According to DFT (PBEsol), Ag<sub>2</sub>TaPO<sub>6</sub> (space group No. 12) has a formation energy of -1.84 eV per atom.
According to PET-MAD-S 1.6 (machine-learned potential), Cu<sub>2</sub>Al (space group No. 71) (remark: doubtful: it relaxed to a cell whose proportions differ from the given one's by over 8%) has a V/N of 12.3 Å^3/atom.
According to HSE06 hybrid DFT, MgLa<sub>4</sub>Ag<sub>2</sub>Zn (space group No. 166) has a formation energy of -0.24 eV per atom.
At the PET-OMat-S (machine-learned potential) level, Chevrel-phase UMo<sub>6</sub>S<sub>8</sub> shows an elastic stiffness c44 of 66.78 GPa, a ν<sub>H</sub> of 0.241, a polycrystalline longitudinal elastic wave velocity v<sub>l</sub> of 4.980 km s⁻¹, a polycrystalline transverse sound velocity of 2.909 km s⁻¹ and a Debye temperature from elastic constants of 366.5 K.
According to HSE06 hybrid DFT, elpasolite Cs<sub>2</sub>NaScCl<sub>6</sub> (ε<sub>biax</sub> = +1% in the (001) plane) has a calculated minimum direct band gap of 5.553 eV, an energy difference ΔE with respect to the unstrained lattice of 0.736 meV atom⁻¹ and a mean in-plane normal stress in the tension-positive convention of 0.379 GPa.
At the TASK level, Cu<sub>2</sub>SiSe<sub>3</sub> (space group No. 9) shows a calculated minimum direct band gap of 1.148 eV.
Experiment gives unstrained CsPrCdSe3 (Cmcm) a volume of 32.43 Å³/atom (153 K, diffraction). According to DFT (PBEsol), CsPrCdSe<sub>3</sub> (space group No. 63) (ε<sub>biax</sub> = -3% in the (001) plane) has a V/N of 30.3 Å^3/atom.
According to MACE-MPA-0 (machine-learned potential), La6BiSbO6 (space group Cm) has a V/N of 22.4 Å^3/atom.
According to HSE06 hybrid DFT, InGa<sub>4</sub>AlN<sub>6</sub> (space group No. 143) (ε_[0001] = -0.5%, uniaxial) has an optical reflectivity at a wavelength of 589 nm of 15.34 %, a refractive index at 589 nm of 2.288, an extinction coefficient k at 589 nm of 0.000, a refractive index at 193 nm of 2.759 and an extinction coefficient k at 193 nm of 0.783.
At the r2SCAN meta-GGA level, Ba6ZrO8 (space group Fm-3m) (+2.25% shear strain between [110] and [001]) shows a calculated band gap E<sub>g</sub> of 3.02 eV.
According to MACE-MPA-0 (machine-learned potential), Ag2CoAu9 (space group C2/m) (remark: without LO-TO splitting) has an ω<sub>max</sub>(Γ) of 143 1/cm.
According to mBEEF, AgCu2Al4 (space group R-3m) (on the lattice of AgCu2Sn4) has a near-Fermi-level density of states (DOS, window half-width ≈ 0.2 eV) of 0.336 states/eV per atom.
Measurements on S (α, orthorhombic, Fddd) find a refractive index of 2.0377 (at 589 nm, orthorhombic). According to G0W0+BSE, S (space group No. 154) has a lowest direct exciton binding energy of 0.772 eV, a lowest optically allowed excitonic transition energy of 3.233 eV and a refractive index at λ = 589 nm from the Bethe–Salpeter equation of 2.492.
At the DFT (PBEsol) level, TiNiZn<sub>5</sub> (space group No. 123) (ε<sub>biax</sub> = +0.8% in the (001) plane) shows a V/N of 14.4 Å^3/atom.
According to SG4, HgCd2Te3 (space group Imm2) has a formation energy of -0.26 eV per atom.
At the LDA (VWN) level, Mg2HgBeTe4 (space group P3m1) shows a directional harmonic mean hole mass ⟨1/m<sub>h</sub>*⟩⁻¹ of 0.204 mₑ.
According to DFT (PBEsol), La<sub>4</sub>RuAg<sub>3</sub> (space group No. 25) has a near-Fermi-level density of states (DOS, window half-width ≈ 0.2 eV) of 0.836 states/eV per atom, a Hill-averaged shear modulus G<sub>H</sub> of 14.79 GPa, a Young's modulus E in the Hill approximation of 40.92 GPa, a ν<sub>H</sub> of 0.383, a polycrystalline longitudinal elastic wave velocity v<sub>l</sub> of 3.168 km s⁻¹ and a polycrystalline transverse sound velocity of 1.379 km s⁻¹.
At the optB88-vdW level, W2MoSiC4 (space group P3m1) (P3m1 order with 10% unlike pairs) shows a near-Fermi-level density of states (DOS, window half-width ≈ 0.4 eV) of 0.527 states/eV per atom.
At the PET-MAD-S 1.6+D3(BJ) (machine-learned potential) level, C<sub>10</sub>F<sub>4</sub>N<sub>4</sub>S<sub>4</sub> (space group No. 14) shows a min. optical phonon freq. at Γ (imag. as negative) of 15.16 1/cm.
At the HSE06 hybrid DFT level, Ti2MoCN2 (space group I4mm) (at 8 gigapascals) shows a calculated band gap E<sub>g</sub> of 0.00 eV.
At the DFT (PBEsol) level, LiY<sub>2</sub>RuO<sub>6</sub> (space group No. 12) shows a magnetization M of 0.30 μ_B/atom.
According to SevenNet-0 (machine-learned potential), Ag<sub>4</sub>Cu<sub>3</sub>Al (space group No. 139) (ε_[001] = +3.6%, uniaxial) has an energy difference ΔE with respect to the unstrained lattice of 2.305 meV atom⁻¹ and a uniaxial stress (tension positive) of 1.463 GPa.
According to LAK, Ba<sub>2</sub>SrIrSe<sub>6</sub> (space group No. 225) (remark: doubtful: it includes the strain energy of another functional's geometry) has a formation energy of -1.11 eV per atom.
At the r2SCAN meta-GGA level, PdRu<sub>5</sub>Ge<sub>3</sub> (space group No. 38) shows a near-Fermi-level density of states (DOS, window half-width ≈ 0.2 eV) of 0.833 states/eV per atom.
At the TM level, Ag<sub>5</sub>Cu<sub>2</sub>Au (space group No. 38) shows a calculated band gap E<sub>g</sub> of 0.00 eV.
According to GFN1-xTB (tight binding), Si<sub>13</sub>C (space group No. 44) (external pressure of 10 GPa) has a calculated band gap E<sub>g</sub> of 0.00 eV.
According to AM05, InNiGaF<sub>6</sub> (space group No. 149) (remark: doubtful: it includes the strain energy of another functional's geometry) has a formation energy of -2.08 eV per atom.
At the r²SCAN+rVV10 level, Fe6AlGaSi4 (space group P6/mmm, #191) shows a near-Fermi-level density of states (DOS, window half-width ≈ 0.4 eV) of 0.431 states/eV per atom, a spin polarisation of the electronic states near the Fermi level of -32.13 % and a maximum atom-resolved spin moment of 1.846 μB.
According to PET-OMAD-S (machine-learned potential), NbPtAl (space group No. 189) (remark: without LO-TO splitting) has an ω<sub>max</sub>(Γ) of 315 1/cm.
At the DFT (PBEsol) level, CoAu<sub>3</sub>In<sub>4</sub> (space group No. 164) shows a V/N of 20.5 Å^3/atom.
At the rev-vdW-DF2 level, SrVI<sub>4</sub> (space group No. 10) shows a magnetization M of 0.50 μ_B/atom.
At the HSE06 hybrid DFT level, GeSi7C2 (space group Imm2) (at 1.5 GPa) shows a near-Fermi-level density of states (DOS, window half-width ≈ 0.2 eV) of 0.044 states/eV per atom.